Calculated properties

BEEF-vdW, with its ensemble's spread run on Ni2TiSn (space group Fm-3m) finished: formation energy = -0.42 eV/atom; vs measured: formation enthalpy = -187 kJ/mol, or -0.485 eV/atom (298 K, direct reaction calorimetry)
vdW-DF2 run on SmCrO3 (space group Pnma) finished: formation energy = -3.10 eV/atom
r2SCAN0 run on GaNb4S8 (space group F-43m) finished: net magnetic moment = 0.38 μB/atom
RPBE run on zinc-blende aluminium arsenide (space group F-43m) (remark: of the electrons alone, at long wavelengths) finished: refractive index = 3.07, birefringence = 0.000; vs measured: refractive index = 3.2 (sphalerite, at 540 nm)
r2SCAN+D3 run on alpha-tricadmium diphosphide finished: formation energy = -0.13 eV/atom; vs measured: formation enthalpy = -100.9 kJ/mol, or -0.20909 eV/atom (298 K)
optB86b-vdW run on zircon-type erbium vanadate finished: volume = 13.0 Å³/atom; vs measured: volume = 13.17 Å³/atom (diffraction)
LAK run on trichromium silicide (Cr3Si) (space group Pm-3n) finished: lattice constant a = 4.670 Å; vs measured: a = 4.564 Å (A15, X-ray diffraction)
r²SCAN run on K2Te (space group Fm-3m) finished: volume = 45.6 Å³/atom; vs measured: volume = 46.50 Å³/atom (diffraction)